Computed values

ZnGeN2 (R-3m) by mBJ → computed direct band gap 2.487 eV [measured: ZnGeN2 (beta-NaFeO2-type orthorhombic, Pna21): band gap = 3.4 eV (powder, UV-vis diffuse reflectance)]
AuTa2Zr2 (I4/mmm) by LDA → volume per atom 18.7 Å³/atom
NiZnMg2 (P4/mmm) by PET-OMat-S (machine-learned potential) → bulk modulus K 70 GPa
PbRaSe2 (R-3m) by PET-MAD-S 1.6 (machine-learned potential) → elastic constant C44 29.62 GPa, polycrystalline Poisson's ratio ν (Hill average) 0.270, longitudinal wave velocity of the polycrystalline aggregate 3.154 km s⁻¹, transverse elastic wave velocity in the polycrystal 1.770 km s⁻¹, Debye temperature ΘD from the average sound velocity 179.6 K